Computed values

1. Ag2 Ba1 O4 Sn1 in I222: OFR2 density of states within about 0.2 eV of the Fermi level 0.049 states/eV per atom
2. Ir2 La1 Nb1 Ta1 in I4̄m2: r²SCAN density of states within about 0.2 eV of the Fermi level 0.622 states/eV per atom
3. Mo2 N1 in Pmmn: HSE06 volume 12 Å³/atom; vs measured: Mo2 N1 (I41/amd): volume = 11.76 Å³/atom (diffraction)
4. Ge1 V5 in Cmmm: PBEsol elastic Debye temperature 448.1 K
5. Al1 Pt2 Sc3 in Immm: HSE06 bulk modulus 115 GPa
6. Cu3Au-type TiIr₃: r2SCAN+rVV10 volume 14 Å³/atom; vs measured: volume = 14.36 Å³/atom (diffraction)
7. F1 Rb3 Te1 in Pm3̄m, (001) plane strained biaxially by +2%: HSE06 calculated smallest direct gap 2.788 eV, energy relative to the unstrained cell 3.400 meV/atom, mean in-plane stress, positive in tension 0.761 GPa
8. As1 B2 Sb1 in P4̄m2: WC calculated smallest direct gap 0.838 eV
9. Cd1 Mg1 Te2 in P4̄m2, (001) plane strained biaxially by +1.2%: HSE06 volume 35 Å³/atom
10. In1 Ti2 in Cmcm, ε_biax = -2.25% in the (001) plane, all other strains zero: r²SCAN (remark: without LO-TO splitting) top optical phonon 298 cm-1
11. hcp Ni: PBEsol lowest optical phonon at the zone centre (negative if imaginary) 143.4 cm⁻¹
12. K3LaY2Te6 in C2/m: PET-OMAD-S (machine-learned potential) energy of formation -1.4 eV/atom
13. InAl5As6 in R3: PET-OMAD-S (machine-learned potential) volume 24 Å³/atom
14. Al3 As2 Ga1 N2 in Cmm2: r2SCAN+D3(BJ)+SOC density of states within about 0.2 eV of the Fermi level 0.130 states/eV per atom
15. Bi1 In1 O2 S1 in P4mm: DD-RSH-CAM calculated smallest direct gap 3.699 eV
16. Al2 C1 in P3̄m1: HSE06+D3(BJ) volume 12 Å³/atom
17. Ti2Rh in I4/mmm, -2.4% biaxial strain in the (001) plane: SG4 mean Fermi velocity 4.518 10⁵ m/s, energy relative to the unstrained cell 17.46 meV/atom, mean in-plane stress, positive in tension -7.309 GPa
18. Br2 Cd3 Cl1 Sb1 in Pm: PET-OMAD-S (machine-learned potential) volume 37 Å³/atom
19. Br1 F3 Sn2 in Cmcm: rVV10 volume 21 Å³/atom
20. Bi2 S2 Se1 in Immm: r²SCAN hole mass (harmonic mean over directions) 0.257 m_e
21. Au2 K1 Rb1 S1 Se1 in Amm2: r²SCAN energy of formation -0.9 eV/atom
22. Mg4 S1 Te3 in Cm: PBEsol bulk modulus 40 GPa
23. Ag1 F6 Ga1 Sn1 in P312, external pressure of 10 GPa: r²SCAN change in volume -13.09 %
24. B2 Rh3 Sc1 in P6/mmm: r²SCAN lowest optical phonon at the zone centre (negative if imaginary) -25.23 cm⁻¹